crystal  space group  functional  remark  result  experimental value
MgAgAs-type TiPtGe  -  HSE06 hybrid DFT  -  calculated smallest direct band-gap energy E$_g$,dir 2.55 eV  -
La$_5$Nd$_3$O$_{12}$  #156  HSE06 hybrid DFT  4f levels left out  calculated smallest direct band-gap energy E$_g$,dir 5.43 eV; calculated SOC-corrected band gap 5.23 eV  -
KBa$_2$PCl$_2$  #194  r2SCAN meta-GGA  -  calculated smallest direct band-gap energy E$_g$,dir 1.66 eV; calculated SOC-corrected band gap 1.65 eV  -
Li$_2$ScO$_2$F  #164  HSE06 hybrid DFT  -  calculated smallest direct band-gap energy E$_g$,dir 6.69 eV  -
Na$_2$B$_5$C$_2$N$_3$  #15  HSE06 hybrid DFT  -  calculated smallest direct band-gap energy E$_g$,dir 2.64 eV  -
RbAgUS$_3$  #63  HSE06 hybrid DFT  -  calculated smallest direct band-gap energy E$_g$,dir 2.38 eV  -
Ag$_4$CrF$_7$  #4  HSE06 hybrid DFT  -  calculated smallest direct band-gap energy E$_g$,dir 2.75 eV  -
Lu$_3$InO$_6$  #206  HSE06 hybrid DFT  -  calculated smallest direct band-gap energy E$_g$,dir 4.02 eV  -
SnV$_2$I$_6$  #162  HSE06 hybrid DFT  -  calculated smallest direct band-gap energy E$_g$,dir 2.73 eV  -
SrTa$_2$N$_4$  #62  HSE06 hybrid DFT  -  calculated smallest direct band-gap energy E$_g$,dir 1.82 eV; calculated SOC-corrected band gap 1.80 eV  -
BaLa$_2$ZnO$_5$  #140  HSE06 hybrid DFT  -  calculated smallest direct band-gap energy E$_g$,dir 4.93 eV; calculated SOC-corrected band gap 4.61 eV  optical gap 4.7 eV (roughly, from a Tauc plot for an indirect gap, at an unstated temperature, by diffuse reflectance, on a powder)
Sr$_7$Mn$_6$O$_{18}$(O$_2$)  #38  HSE06 hybrid DFT  -  calculated smallest direct band-gap energy E$_g$,dir 2.92 eV  -
SrB$_2$Se$_4$  #66  HSE06 hybrid DFT  -  calculated smallest direct band-gap energy E$_g$,dir 2.59 eV; calculated SOC-corrected band gap 2.51 eV  -
Rb$_3$GdSc$_2$O$_6$  #12  HSE06 hybrid DFT  -  calculated smallest direct band-gap energy E$_g$,dir 4.79 eV; calculated SOC-corrected band gap 4.72 eV  -
FeTi3TaO10  C2/m  r2SCAN+U  -  calculated smallest direct band-gap energy E$_g$,dir 1.82 eV  -
MgHgCdZnTe$_4$  #82  HSE06+D3  -  calculated smallest direct band-gap energy E$_g$,dir 1.89 eV; calculated SOC-corrected band gap 1.60 eV; ρ$_{calc}$ 6.02 g cm⁻³; signed distance to the hull of all other phases (positive above) 24 meV per atom  -
Cs$_2$CuTaSe$_4$  #70  r2SCAN+rVV10  -  calculated smallest direct band-gap energy E$_g$,dir 2.51 eV  -
InTaN$_2$  #33  HSE06 hybrid DFT  -  calculated smallest direct band-gap energy E$_g$,dir 2.76 eV; calculated SOC-corrected band gap 2.63 eV  -
LaNb$_7$O$_{19}$  #150  HSE06 hybrid DFT  -  calculated smallest direct band-gap energy E$_g$,dir 3.79 eV  -
Ag$_2$PbMgS$_4$  #82  HSE06 hybrid DFT  -  calculated smallest direct band-gap energy E$_g$,dir 0.93 eV; calculated SOC-corrected band gap 0.95 eV  -
Cu$_2$AlBS$_4$  #82  HSE06 hybrid DFT  -  calculated smallest direct band-gap energy E$_g$,dir 3.00 eV  -
2H-WSe$_2$  #194  HSE06 hybrid DFT  -  calculated smallest direct band-gap energy E$_g$,dir 1.94 eV; calculated SOC-corrected band gap 1.41 eV  smallest direct gap 1.62 eV (300 K, piezoreflectance), band gap 1.3 eV (2H, time-resolved ARPES)
CaBe$_3$O$_4$  #40  HSE06 hybrid DFT  -  calculated smallest direct band-gap energy E$_g$,dir 5.91 eV  -
AsSeCl  #14  HSE06 hybrid DFT  -  calculated smallest direct band-gap energy E$_g$,dir 2.43 eV; calculated SOC-corrected band gap 2.37 eV  -